DFT results

Within r2SCAN+rVV10, Cs$_{3}$Pu$_{2}$ZrSe$_{6}$ (C2/m) is found to have a mean atomic volume of 32 A^3/atom.
Within r2SCAN+rVV10, C$_{14}$H$_{12}$B$_{2}$F$_{8}$N$_{2}$O$_{2}$ (P2$_{1}$/c) is found to have a mean atomic volume of 10 A^3/atom.
Within r2SCAN, Ru$_{2}$RhAl$_{3}$ (Cmmm) is found to have a mean atomic volume of 13 A^3/atom.
PaPuP$_{2}$ (R$\bar{3}$m) was studied in r2SCAN, where its mean atomic volume equals 23 A^3/atom.
Within r2SCAN+rVV10, C$_{9}$H$_{10}$N$_{4}$O (P$\bar{1}$) is found to have a mean atomic volume of 9 A^3/atom. Experimentally, it has a volume of 10.15 Å³/atom (293 K, diffraction).
CoRh$_{6}$Pd (C2/m) was studied in r2SCAN, where its mean atomic volume equals 14 A^3/atom.
Sc$_{4}$IrAl$_{12}$ (Im$\bar{3}$m) was studied in r2SCAN, where its mean atomic volume equals 17 A^3/atom.
Within r2SCAN, HfMo$_{2}$Fe$_{9}$ (R$\bar{3}$m) is found to have a mean atomic volume of 13 A^3/atom.